DFT results

zinc-blende aluminum arsenide [F-43m], (110) plane strained biaxially by +1.5% | GFN1-xTB (tight binding) | average volume per atom 22.1 Å^3/atom [observed: unstrained AlAs (F-43m): volume = 22.67 Å³/atom (diffraction)]